{"compound": "Fe2Ge3", "space_group": "P-4c2", "method": "LDA", "spin magnetic moment μS on the iron atom [μ_B]": 0.00}
{"compound": "filled skutterudite PrFe4P12", "method": "LDA", "remark": "4f moments left out", "spin magnetic moment μS on the iron atom [μ_B]": 0.00}
{"compound": "double perovskite Cs2NaFeCl6", "space_group": "Fm-3m", "method": "LAK", "spin magnetic moment μS on the iron atom [μ_B]": 4.08, "experiment": "ordered moment = 3.4 μB (for Fe, 1.5 K, neutron powder diffraction)"}
{"compound": "spinel FeCr2O4", "method": "PBE+D3", "remark": "D3 may have made this false", "spin magnetic moment μS on the iron atom [μ_B]": 3.07, "spin magnetic moment μS on the chromium atom [μ_B]": 2.32}
{"compound": "DyFeO3", "space_group": "Pnma", "method": "revPBE", "remark": "4f moments left out", "spin magnetic moment μS on the iron atom [μ_B]": 3.59}
{"compound": "tetragonal Fe2B", "method": "MS2", "spin magnetic moment μS on the iron atom [μ_B]": 2.22, "experiment": "ordered moment = 1.9 μB (tetragonal CuAl2-type, for Fe)"}
{"compound": "wolframite-type FeWO4", "method": "HSE06+D3", "remark": "D3 may have made this false", "spin magnetic moment μS on the iron atom [μ_B]": 3.41, "experiment": "ordered moment = 4.75 μB (for Fe, at 30 K, by neutron diffraction, on a powder)"}
{"compound": "FeAl2O4", "space_group": "Fd-3m", "method": "RPBE", "spin magnetic moment μS on the iron atom [μ_B]": 3.20}
{"compound": "cubic FeGe", "method": "LDA", "spin magnetic moment μS on the iron atom [μ_B]": 0.00, "experiment": "ordered moment = 1 μB (cubic B20, for Fe, quoted from earlier work)"}
{"compound": "FeBr2", "space_group": "P-3m1, No. 164", "method": "PBEsol", "spin magnetic moment μS on the iron atom [μ_B]": 3.37, "experiment": "ordered moment = 4.4 μB (hexagonal, for Fe, neutron diffraction)"}
{"compound": "Tb3Fe5O12 garnet", "method": "revPBE+D3", "remark": "4f moments left out", "spin magnetic moment μS on the iron atom [μ_B]": 3.56}
{"compound": "orthoferrite TbFeO3", "method": "revPBE", "remark": "4f moments left out", "spin magnetic moment μS on the iron atom [μ_B]": 3.59, "experiment": "ordered moment = 4.8 μB (orthorhombic perovskite, for Fe, neutron diffraction)"}
{"compound": "hematite (Fe2O3)", "method": "revTPSS", "spin magnetic moment μS on the iron atom [μ_B]": 3.46, "experiment": "ordered moment = 5 μB (α, corundum, for Fe)"}
{"compound": "gamma′-Fe4N", "space_group": "Pm-3m, No. 221", "method": "optB88-vdW", "spin magnetic moment μS on the iron atom [μ_B]": 2.95, "experiment": "ordered moment = 2.01 μB (E2_1 cubic, for Fe, 3c site)"}
{"compound": "chalcopyrite CuFeS2", "method": "PBE", "spin magnetic moment μS on the iron atom [μ_B]": 2.95, "experiment": "ordered moment = 3.9 μB (chalcopyrite, for Fe)"}
{"compound": "brownmillerite Ca2Fe2O5", "method": "BEEF-vdW", "spin magnetic moment μS on the iron atom [μ_B]": 3.58, "experiment": "ordered moment = 4.5 μB (for Fe, 4.2 K)"}